DFT results

| Crystal | Space group | Case | Theory | Remark | Result | observed |
|---|---|---|---|---|---|---|
| 3R-CuCrO2 | - | - | DFT (PBE) | - | maximum phonon frequency at Γ with the non-analytical term correction 696 cm^-1 | - |
| smithsonite (ZnCO3) | - | - | DFT-LDA | - | lattice parameter along the a axis 4.606 Å; c-axis length 14.549 Å | a = 4.653, c = 15.026 Å (smithsonite) |
| B1 RbCl | - | on the r2SCAN+rVV10 structure | HSE06 hybrid DFT | - | calculated min. direct gap 6.35 eV | band gap = 8.2 eV (NaCl type) |
| SmAlO3 | Pnma | - | B3LYP | - | mean atomic volume 10.7 Å^3/atom | volume = 10.46 Å³/atom (diffraction) |
| SrGa2S4 | Fddd | - | HSEsol | - | formation enthalpy -1.35 eV per atom | - |
| BaV2O6·H2O | P212121, #19 | - | PBE0 | - | lattice parameter along the a axis 7.394 Å; cell length b 9.001 Å; c-axis length 10.101 Å | - |
| alpha-LiAlSi2O6 | - | - | PBE+D3 | - | mean atomic volume 9.8 Å^3/atom | volume = 9.73 Å³/atom (297 K, diffraction) |
| YRh2 | Fd-3m | - | DFT-LDA | - | formation enthalpy -0.75 eV per atom | formation enthalpy = -196 kJ/mol (by direct-synthesis calorimetry) |
| MnSn2 | I4/mcm, #140 | - | r²SCAN+D4 | - | formation enthalpy -0.02 eV per atom | formation enthalpy = -27.4 kJ/mol (tetragonal, 298 K) |
| 211 MAX phase Nb2AlC | - | - | vdW-DF-cx | - | mean atomic volume 14.4 Å^3/atom | - |
| diaspore (AlO(OH)) | - | - | HSE06+D3 | - | K_0 168 GPa | bulk modulus = 145.3 GPa (ultrasonics by Haussühl) |
| dwornikite (NiSO4·H2O) | - | - | r²SCAN0 | in its own antiferromagnetic order | net magnetic moment μ 0.00 μB/atom | - |
| Heusler Ru2HfSn | Fm-3m, #225 | - | DFT (PBEsol) | - | mean atomic volume 16.2 Å^3/atom | - |
| orthorhombic Mo2C | - | - | SCAN | - | mean atomic volume 12.3 Å^3/atom | - |
| orpiment (As2S3) | P21/c, #14 | on the r2SCAN+rVV10 structure | CAM-B3LYP | - | calculated electronic band gap 5.51 eV | band gap = 2.6 eV (monoclinic) |
| K2NiF4-type Sr2RuO4 | - | - | vdW-DF3-opt2 | - | speed of sound for longitudinal waves 6.31 km/s; transverse sound speed c_T 3.42 km/s; Θ_D 476 K | Debye temperature = 414 K (polycrystal, calorimetric) |
| SrFe12O19 | P63/mmc, #194 | - | r²SCAN+D3 | D3 may have made this false | formation enthalpy -1.80 eV per atom | - |
| TmPO4 | I41/amd | - | B3LYP | - | C33 386 GPa; C44 82.2 GPa; C66 24.4 GPa | C44 = 67 GPa (zircon, earlier measurement), C66 = 16 GPa (zircon, earlier measurement) |
| vacancy-ordered double perovskite Cs2SnI6 | - | - | r²SCAN+D3 | without LO-TO splitting | highest phonon wavenumber at q = 0 (without LO–TO splitting) 161 cm^-1 | - |
| orthorhombic SiP | Cmc21 | - | revPBE+D3 | - | formation enthalpy -0.13 eV per atom | formation enthalpy = -15 kcal/mol |
| inverse Heusler Fe2CoSi | - | - | vdW-DF3-opt2 | - | formation enthalpy -0.36 eV per atom | - |
| Ce3Pd3Bi4 | I-43d | - | LAK | - | Ce spin magnetic moment m_s 0.00 μB | - |
| NaCl-type BaTe | - | on the r2SCAN+rVV10 structure | evGW0 | - | calculated min. direct gap 3.62 eV | - |
| LaNi12B6 | Cmc21 | - | DFT (PBEsol) | - | Ni spin magnetic moment m_s 0.00 μB | - |
| ilmenite NiTiO3 | R-3 | on the r2SCAN+D4 structure | HSE06 hybrid DFT | on the structure from r²SCAN+D4, of the electrons alone, at long wavelengths | n 2.27; linear birefringence 0.153 | - |
| scheelite-type BaMoO4 | I41/a, #88 | - | r²SCAN+rVV10 | - | maximum phonon frequency at Γ with the non-analytical term correction 916 cm^-1 | - |
| half-Heusler ErPdBi | - | - | DFT-LDA | - | modulus of elasticity in shear (isotropic) 46.3 GPa; isotropic modulus of elasticity E 121 GPa; isotropic Poisson ratio ν 0.301; C11 159 GPa; C12 72.0 GPa; C13 72.0 GPa | Young's modulus = 110 GPa (half-Heusler, polycrystal, PEM) |
| CsCeCdSe3 | Cmcm | - | vdW-DF2 | in its own antiferromagnetic order | net magnetic moment μ 0.00 μB/atom | - |
| orthorhombic Ag2SO4 | - | - | r2SCAN meta-GGA | - | lattice parameter along the a axis 5.573 Å; cell length b 10.963 Å; c-axis length 12.541 Å | a = 5.82 Å (oF56, on the paper's own axes) |
| palladosilicide (Pd2Si) | - | - | rVV10 | - | lattice parameter along the a axis 6.568 Å; c-axis length 3.556 Å | a = 6.496 Å (Fe2P type (C22), Pd-rich limit) |
| C14 HfMn2 | P63/mmc | - | r²SCAN+D4 | - | mean atomic volume 15.7 Å^3/atom | volume = 14.79 Å³/atom (diffraction) |
| monoclinic TlGaSe2 | - | on the r2SCAN+rVV10 structure | LC-ωPBE | - | calculated electronic band gap 5.87 eV | band gap = 1.95 eV (monoclinic, indirect) |